DFT results

Compound & Space group & Case & Method & Remark & Average volume per atom [Å³/atom] & lab value \\
\hline
NiCu2 & Immm & - & MACE-MPA-0 (machine-learned potential) & - & 11.6 & - \\
V3W4N7 & P3m1 & -0.8% uniaxial strain along [0001] & PBEsol & - & 9.3 & - \\
hexagonal Ni₂HfSb & P6₃/mmc & (11-20) biaxial strain, ε = +1.5% & MACE-MPA-0 (machine-learned potential) & - & 16.1 & - \\
rhombohedral ordered Ge₀.₇Si₀.₃ & R3m & - & PBEsol & - & 21.9 & - \\
tetragonal Ni₄Fe₃Mn₃ & P4/mmm & +1.2% uniaxial strain parallel to [110] & MEAM (force field) & - & 11.7 & - \\
monoclinic GaAlIn₂O₆ & Cm & (001) biaxial strain, ε = +1.5% & PBEsol & - & 12.4 & - \\
LaKO2 & P63/mmc & at 1 GPa & PBEsol & - & 21.4 & LaKO2 (R-3m) at ambient pressure: volume 18.49 Å³/atom (diffraction) \\
Mg2Co3Cu3C2 & P-4m2 & at 2.5 GPa & r²SCAN & - & 11.0 & - \\
monoclinic ordered Ge₀.₇₅Sn₀.₂₅O₂ & P2/m & - & SevenNet-0 (machine-learned potential) & - & 10.4 & - \\
trigonal ordered CuS₀.₅Se₀.₅ & P3m1 & pressure: 10 GPa & PET-OMat-S (machine-learned potential) & - & 16.7 & - \\
monoclinic NbMnSi₂ & P2₁ & +0.8% uniaxial strain parallel to [010] & PBEsol & - & 13.7 & - \\
monoclinic ordered CdS₀.₇₅Se₀.₂₅ & Pm & - & PET-OMat-S (machine-learned potential) & - & 27.1 & - \\
orthorhombic Al₃CuNiIr & Cmcm & - & r2SCAN+rVV10 & - & 13.0 & - \\
cubic Ni (nickel) & Fm-3m & - & LDA & - & 10.1 & volume 10.94 Å³/atom (293 K, diffraction) \\
rock-salt zinc(II) oxide & - & (111) biaxial strain, ε = -2% & rigid-ion Morse (force field) & - & 8.8 & unstrained ZnO (P63mc): volume 11.80 Å³/atom (diffraction) \\
tetragonal Mn₂Cu₂AsSb & P4mm & -2.4% uniaxial strain parallel to [001] & MACE-MPA-0 (machine-learned potential) & not the ground state & 16.0 & - \\
hexagonal Cs₂Se (caesium selenide) & P6₃/mmc & pressure: 2 GPa & rVV10 & - & 37.4 & - \\
wurtzite boron phosphide & - & (0001) biaxial strain, ε = +1% & PBE & - & 12.0 & unstrained BP (F-43m): volume 11.68 Å³/atom (diffraction) \\
tetragonal RuTiSr₂O₆ & P4/mmm & (001) biaxial strain, ε = -1.5% & SevenNet-0 (machine-learned potential) & - & 12.2 & - \\
trigonal tellurium & P3₁21 & (0001) biaxial strain, ε = +1% & CHGNet 0.3.0 (machine-learned potential) & doubtful: it relaxed to a cell whose proportions differ from the given one's by over 8% & 38.5 & unstrained Te (P3121): volume 33.94 Å³/atom (diffraction) \\
tetragonal CuMgPI & P4/mmm & - & PBE & - & 21.0 & - \\
dhcp aluminum & - & - & r²SCAN & - & 15.9 & Al (Fm-3m): volume 16.41 Å³/atom (diffraction) \\
1T-platinum diselenide & P-3m1 & +2% uniaxial strain parallel to [0001] & rev-vdW-DF2 & - & 21.4 & unstrained PtSe2 (P-3m1): volume 20.18 Å³/atom (diffraction) \\
orthorhombic CrAsO₄ (chromium(III) arsenate) & Cmcm & - & r²SCAN & not the ground state & 11.1 & - \\